First-principles data

Q: What does rev-vdW-DF2 give for silicon carbide (P-6m2, #187) (-1% uniaxial deformation along [1-100])?
A: The mean electron mass is 0.38 electron masses.
In experiments on unstrained SiC (phase not stated), the electron mass is 0.6 m_e (mean value).

Task: estimate the optB86b-vdW result for Ni4SeTe3 (P-3m1, #164) (P-3m1 configuration, 50% heteroatomic pairs) (remark: doubtful: the average over energy may be far from the value at the Fermi level itself, and can even change the other way).
Answer: density of states within about 0.4 eV of the Fermi level 0.672 states/eV per atom

Task: estimate the MACE-MPA-0 (machine-learned potential) result for Ca2BiNbO6 (I4/m).
Answer: lowest optical phonon at the zone centre (negative if imaginary) -189.8 cm⁻¹

Task: estimate the LDA result for LiMoO8P2 (P21/c, #14) (-1.5% uniaxial deformation along [100]).
Answer: net moment 0.08 μB per atom

Q: What does PBEsol give for N8Ti7Zr (C2/m, #12) ((001) biaxial strain, ε = +0.5%)?
A: The volume is 9.7 Å³ per atom.

Q: What does MACE-MPA-0 (machine-learned potential) give for Pd4GeSn (P-6m2)?
A: The elastic constant C11 is 166.4 GPa, the elastic constant C12 is 175.3 GPa, the elastic constant C13 is 87.56 GPa, the elastic constant C33 is 174.6 GPa and the elastic constant C44 is 14.69 GPa.

Task: estimate the HSE06 result for HgS2Zn (P63mc, #186) (in the HgZnSe2 lattice).
Answer: theoretical smallest direct gap 0.841 eV

Task: estimate the PBE result for L12 MnPt3 (Pm-3m) (at 3 GPa).
Answer: lowest optical phonon at the zone centre (negative if imaginary) 119.5 cm⁻¹

Q: What does WC give for B3 zinc oxide ((110) biaxial strain, ε = -1.5%) (remark: without LO-TO splitting)?
A: The top optical phonon is 402 cm⁻¹.
In experiments on ZnO (P63mc), the highest zone-centre phonon is 552 cm⁻¹ (the silent B1 mode, at 10 K, by inelastic neutron scattering, on a single crystal).

Task: estimate the PBE result for Ca4Ge3Ni4 (Cmcm, #63).
Answer: theoretical gap between filled and empty bands at the mesh's k-points, which can be wider than the band gap (0 if under 0.1 eV) 0.00 eV

Task: estimate the HSE06 result for cinnabar-type mercury selenide.
Answer: theoretical smallest direct gap 1.112 eV
In the lab, HgSe (F-43m) shows a band gap of 0.0 eV (zero-gap material).

Q: What does PBEsol give for NiPt3Si4 (R3, #146)?
A: The density is 11.29 g/cm³, the mean distance to the nearest neighbour is 2.389 Å, the lattice constant a is 6.926 Å, the lattice constant c is 8.036 Å and the mean distance from the Pt site to its 13 nearest neighbours is 2.814 Å.

Q: What does PBEsol give for BaO6SrZr2 (P4/mmm, #123)?
A: The density is 5.796 g/cm³ and the mean distance to the nearest neighbour is 2.252 Å.

Q: What does BLYP+U give for Ce2SnO6 (P-3m1)?
A: The lowest optical phonon at the zone centre (negative if imaginary) is 86.02 cm⁻¹.

Task: estimate the optB86b-vdW result for Ge2Sc2Te5 (P-3m1) (+3% uniaxial strain along [1-100], other dimensions held).
Answer: hole mass (harmonic mean over directions) 0.749 m_e

Task: estimate the PET-OMAD-S (machine-learned potential) result for MoW7 (C2/m, #12) ((001) biaxial strain, ε = +2.4%).
Answer: volume 16.1 Å³ per atom

Q: What does HSE06@PBE give for a sheet of SnGeSeTe (-0.8% uniaxial strain along a shortest lattice vector)?
A: The theoretical smallest direct gap is 1.007 eV.

Task: estimate the PBE result for MnAl (Pm-3m) (remark: not the ground state).
Answer: density 5.142 g/cm³, mean distance to the nearest neighbour 2.580 Å, lattice constant a 2.980 Å and mean distance from the Al site to its 8 nearest neighbours 2.580 Å
When it is measured, a = 2.98 Å (CsCl type). When MnAl (τ (L1_0), P4/mmm) is measured, the density is 5.2 g/cm³.

Task: estimate the PBEsol result for AlB3N2Sb2 (Pmm2, #25).
Answer: density of states within about 0.2 eV of the Fermi level 0.325 states/eV per atom

Q: What does PBEsol give for AsNa (P212121, #19)?
A: The hole mass (harmonic mean over directions) is 0.577 m_e.

Task: estimate the r2SCAN result for a nanosheet of PtSe2Te2Ti (+1% uniaxial strain along the shortest lattice vector).
Answer: transverse strain in the plane -0.172 %

Task: estimate the r2SCAN result for Pb7SSe3Te3 (Cm, #8).
Answer: volume 31.5 Å³ per atom

Q: What does PBE+D3(BJ) give for Sn5S8Se2 (P-3m1) (P-3m1 order with 10% unlike pairs)?
A: The energy of formation is -0.51 eV per atom.

Q: What does r2SCAN give for K6ZnSe4 (P63mc)?
A: The mean electron mass is 0.32 electron masses.